Computed values

r²SCAN gives the (100) facet of HfThSi2O8 (#119) (thickness t = 10.3 Å) an E_vac − E_VBM of 7.28 eV.

revPBE gives strontium silicide (SrSi2) (#212) (remark: doubtful: it includes the strain energy of another functional's geometry) a formation energy of -0.41 eV atom⁻¹. In experiments on SrSi2 (I41/amd), the formation enthalpy is -120.9 kJ/mol (298 K, Knudsen effusion mass spectrometry and weight loss).

r²SCAN gives a 2D slab of WSeS a calculated band gap of 1.91 eV.

GGA-PBEsol predicts that manganese cobalt germanide (MnCoGe2) (#191) has a magnetic moment per atom of 0.43 Bohr magnetons per atom.